First-principles data

- BaV2O6·H2O in P212121: PBEsol, Reuss's bound, as under hydrostatic pressure bulk modulus 31 GPa
- perovskite KZnF3: BEEF-vdW energy of formation -2.68 eV per atom
- Be4B in P4/nmm: r2SCAN cohesive energy 4.29 eV per atom
- tetragonal Na3PS4: r²SCAN+D3 (remark: without LO-TO splitting) top optical phonon 565 cm⁻¹ [measured: highest zone-centre phonon = 570 cm⁻¹ (powder, 100 K, Raman)]
- Mg2Si in Fm-3m: BLYP energy of formation -0.24 eV per atom [measured: formation enthalpy = -0.2197 eV/atom (cubic)]
- SbSeI in Pnma: PBE lattice constant a 9.070 Å, lattice constant b 4.182 Å, lattice constant c 11.431 Å [measured: a = 8.708, b = 4.131, c = 10.422 Å (on the paper's own axes)]
- cubic Laves phase LuAl2 in Fd-3m: r²SCAN+D4 lattice constant a 7.680 Å [measured: a = 7.742 Å (powder XRD)]
- delta′-LiAl3 in Pm-3m: MS2 volume 15.9 Å³ per atom
- D03 Fe3Al: AM05 isotropic shear modulus 92.7 GPa, isotropic Young's modulus 240 GPa, isotropic Poisson's ratio 0.294, elastic constant C11 248 GPa, elastic constant C12 168 GPa, elastic constant C13 168 GPa [measured: Young's modulus = 140 GPa (DO3, listed for Cr-containing Fe3Al (about 5% Cr, minor Mo, Nb, Zr, B)), C11 = 170.99 GPa (DO3), C12 = 131 GPa (298 K)]
- CaMn2O4 in Pbcm: vdW-DF3-opt2 spin moment of Mn 3.00 μB [measured: ordered moment = 3.6 μB (orthorhombic, for Mn, 4.2 K)]
- tolbachite (CuCl2) in C2/m: vdW-DF3-opt2 energy of formation -0.68 eV per atom [measured: formation enthalpy = -52.3 kcal/mol (298 K)]
- NbCo3 in P63mc: PET-OMATPES (a learned potential that was trained on r²SCAN), at its own relaxed structure and not DFT's volume 12.7 Å³ per atom
- Heusler Co2FeGe in Fm-3m: revTPSS volume 11.3 Å³ per atom
- layered LiVO2 in R-3m: RPBE volume 9.2 Å³ per atom
- L12 ScRh3: r²SCANh volume 14.6 Å³ per atom [measured: volume = 14.83 Å³/atom (diffraction)]
- BaSm2ZnO5 in Pnma: HSE06 lattice constant a 12.546 Å, lattice constant b 5.798 Å, lattice constant c 7.217 Å [measured: a = 7.204, b = 12.588, c = 5.812 Å (orthorhombic green phase (BaY2CuO5 type), (Pbnm setting, x-ray powder Rietveld refinement, on the paper's own axes)]